Simulation summary

Ag substituting for Al in chalcopyrite CuAlS2 (I-42d) (1 in 10) was studied in DFT-HSE06, where its theoretical widest gap near the Fermi level equals 2.857 eV and its theoretical gap between filled and empty levels equals 0.000 eV. Experiment gives undoped CuAlS2 (I-42d) a band gap of 3.45 eV.

HfTiCrN₃ (P3m1, no. 156) was studied in DFT-PBEsol (remark: not the ground state), where its elastic constant C13 equals 189.1 GPa, its elastic constant C33 equals 399.2 GPa, its elastic constant C44 equals 198.0 GPa, its largest spin moment on one atom equals 1.795 μB, its Poisson's ratio (Hill average) equals 0.247 and its longitudinal speed of sound in a polycrystal equals 7.424 km/s.

A neutral S interstitial in KTaS5 (P21/c) (56-atom cell, from the pure elements) was studied in TM (remark: doubtful: it includes the strain energy of another functional's geometry), where its defect formation energy equals 0.44 eV.

A sheet of MgGe2I6 (C2/m) (2 layers) was studied in MS0, where its ionization energy equals 5.91 eV.

Within DFT-HSE06, ZnHg2Se3 (Cm) is found to have a volume of 27.1 Å³/atom.

Au₂VNb₃ (Amm2, no. 38) was studied in DFT-r2SCAN, where its transverse speed of sound in a polycrystal equals 2.117 km/s and its elastic Debye temperature equals 276.9 K.

palladium sulfide (P6₃/mmc, no. 194) was studied in DFT-r2SCAN, where its volume equals 16.2 Å³/atom. Measurements on PdS (P42/m) find a volume of 17.07 Å³/atom (diffraction).

Within TM, SnY₈Sb₃Te₄ (R3̄m, no. 166) (remark: doubtful: it includes the strain energy of another functional's geometry) is found to have an energy of formation of -1.32 eV/atom.

A 2D form of ordered Sn₀.₅Ge₀.₅Se (P2₁/m, no. 11) (1 layer) was studied in DFT-HSE06, where its electron affinity equals 3.22 eV.

Within HSE12s, Co₂Sc₇S₂(0 1 0) surface (Imm2, no. 44) (6.8 Å film) is found to have a theoretical band gap of 0.00 eV.

HfZr3Co4Ni4In4 (P-43m) was studied in DFT (LDA) (remark: doubtful), where its energy of formation equals -0.38 eV/atom.

Within MS-B86bl, an Ag-for-Ni substitution (Ag_Ni) in Al₃NiCoIr (P3m1, no. 156) (1 in 6) is found to have a density of states within about 0.4 eV of the Fermi level of 0.292 states/eV per atom, a spin polarisation near the Fermi level of 21.41 %, a net spin moment of the cell of 8.82 μB and a largest spin moment on one atom of 1.144 μB.